First-principles data

We ran EAM (force field) on PdPtAuCu₂ in Cm (remark: without LO-TO splitting) and found that its highest-frequency Γ mode without LO–TO splitting is 202 cm-1.
We ran HSE12s on SrHg₂Ga₂ in I4/mmm (remark: without LO-TO splitting) and found that its highest-frequency Γ mode without LO–TO splitting is 135 cm-1.
We ran Tersoff (force field) on zinc blende ZnO (+2.4% strain along [001], no Poisson relaxation) (remark: without LO-TO splitting) and found that its highest-frequency Γ mode without LO–TO splitting is 693 cm-1. In the lab, ZnO (P63mc) shows a highest zone-centre phonon of 552 cm⁻¹ (the silent B1 mode, at 10 K, by inelastic neutron scattering, on a single crystal).
When cadmium diarsenide in I4₁22 is calculated with PET-OMAD-S (machine-learned potential) (remark: without LO-TO splitting), the highest-frequency Γ mode without LO–TO splitting is 247 cm-1.
We ran SevenNet-0 (machine-learned potential) on Rb₂PdF₃Br in Amm2 (remark: without LO-TO splitting) and found that its highest-frequency Γ mode without LO–TO splitting is 506 cm-1.
When ZrPtIn in P63/mmc is calculated with PBEsol (remark: without LO-TO splitting), the highest-frequency Γ mode without LO–TO splitting is 202 cm-1.
We ran PBEsol on NaCl-type strontium monoxide (shear strain of +2.4% between the [001] and [110] directions) (remark: without LO-TO splitting) and found that its highest-frequency Γ mode without LO–TO splitting is 207 cm-1. In experiments on unstrained SrO (Fm-3m), the highest zone-centre phonon is 224 cm⁻¹.
We ran PBEsol on Cu₂In₂SeSTe₂ in C2 (remark: without LO-TO splitting) and found that its highest-frequency Γ mode without LO–TO splitting is 287 cm-1.
When ZrCo₂P₂ in P3̄m1 is calculated with PBEsol (remark: without LO-TO splitting), the highest-frequency Γ mode without LO–TO splitting is 418 cm-1.
When ditungsten nitride in P6₃/mmc is calculated with r2SCAN (remark: without LO-TO splitting), the highest-frequency Γ mode without LO–TO splitting is 575 cm-1.
When ZrSiC₂ in P3m1 (under 5 GPa pressure) is calculated with r2SCAN (remark: without LO-TO splitting), the highest-frequency Γ mode without LO–TO splitting is 809 cm-1.
When Cd3Hg2SeTe4 in R3m (-1.6% biaxial strain in the (10-10) plane) is calculated with Stillinger-Weber (force field) (remark: without LO-TO splitting), the highest-frequency Γ mode without LO–TO splitting is 238 cm-1.
We ran MACE-MPA-0 (machine-learned potential) on Ag₂GeTe₂Se in Cmc2₁ (cell parameters taken from Ag₂GeTe₂S) (remark: without LO-TO splitting) and found that its highest-frequency Γ mode without LO–TO splitting is 218 cm-1.
When LaSc₂Cu in P4mm is calculated with r2SCAN (remark: without LO-TO splitting), the highest-frequency Γ mode without LO–TO splitting is 197 cm-1.
When Zn₂InN in P6₃/mmc is calculated with PBEsol (remark: without LO-TO splitting), the highest-frequency Γ mode without LO–TO splitting is 332 cm-1.
We ran HSE03 on YGe₃ in Cmcm (remark: without LO-TO splitting) and found that its highest-frequency Γ mode without LO–TO splitting is 254 cm-1.
We ran PET-OMAD-S (machine-learned potential) on Pb₂Sn₂Se₂TeS in Cm (-0.8% [010] uniaxial strain) (remark: without LO-TO splitting) and found that its highest-frequency Γ mode without LO–TO splitting is 166 cm-1.
We ran r2SCAN on Sr₂AlO₃H in I4mm (under 6 GPa pressure) (remark: without LO-TO splitting) and found that its highest-frequency Γ mode without LO–TO splitting is 1021 cm-1.
When ZnS in P3m1 (+2% biaxial strain in the (11-20) plane) is calculated with r2SCAN (remark: without LO-TO splitting), the highest-frequency Γ mode without LO–TO splitting is 331 cm-1. In experiments on unstrained ZnS (F-43m), the highest zone-centre phonon is 277 cm⁻¹ (Raman scattering at room temperature).
We ran PBEsol on ScPb₂TaO₆ in Amm2 (remark: without LO-TO splitting) and found that its highest-frequency Γ mode without LO–TO splitting is 745 cm-1. Experimentally, ScPb2TaO6 (Fm-3m) has a highest zone-centre phonon of 823 cm⁻¹ (single crystal, Raman scattering).
We ran PET-OMAD-S (machine-learned potential) on V₅Ru in Cmmm (+0.75% (100) biaxial strain) (remark: without LO-TO splitting) and found that its highest-frequency Γ mode without LO–TO splitting is 303 cm-1.
When CaIrAl₄Si₂ in P4/mmm is calculated with HSE06 (remark: without LO-TO splitting), the highest-frequency Γ mode without LO–TO splitting is 459 cm-1.
We ran HISS on NaInO2 in I-42d (remark: doubtful: it relaxed to a cell whose proportions differ from the given one's by over 8%; without LO-TO splitting) and found that its highest-frequency Γ mode without LO–TO splitting is 679 cm-1.
When Pb₄SSe₂Te in C2/m is calculated with PET-OMAD-S (machine-learned potential) (remark: without LO-TO splitting), the highest-frequency Γ mode without LO–TO splitting is 170 cm-1.
When ZrZnCoAl in F-43m is calculated with HSE06 (remark: without LO-TO splitting), the highest-frequency Γ mode without LO–TO splitting is 275 cm-1.
When Bi₂Se₂Te in R3m is calculated with rev-vdW-DF2 (remark: without LO-TO splitting), the highest-frequency Γ mode without LO–TO splitting is 160 cm-1. Experimentally, Bi2Se2Te (alloy, rhombohedral tetradymite, mixed Se/Te outer layers, R-3m) has a highest zone-centre phonon of 165 cm⁻¹ (Raman spectroscopy).
We ran r2SCAN on SnSi₃C₂Ge₂ in Pmm2 (remark: without LO-TO splitting) and found that its highest-frequency Γ mode without LO–TO splitting is 789 cm-1.
When CdGa₄P₄S in R3m is calculated with PET-OMAD-S (machine-learned potential) (remark: without LO-TO splitting), the highest-frequency Γ mode without LO–TO splitting is 368 cm-1.
When BaIrSiO₆ in P312 (-2% [112̄0] uniaxial strain) is calculated with r2SCAN (remark: without LO-TO splitting), the highest-frequency Γ mode without LO–TO splitting is 754 cm-1.
We ran HSE06 on hcp iridium in P6₃/mmc (remark: without LO-TO splitting) and found that its highest-frequency Γ mode without LO–TO splitting is 193 cm-1.
When Mn₂Co₃Ga in Cmmm is calculated with PET-OMat-S (machine-learned potential) (remark: without LO-TO splitting), the highest-frequency Γ mode without LO–TO splitting is 280 cm-1.
We ran r2SCAN+D3(BJ) on GaAsO4 in F-43m (remark: without LO-TO splitting) and found that its highest-frequency Γ mode without LO–TO splitting is 1095 cm-1.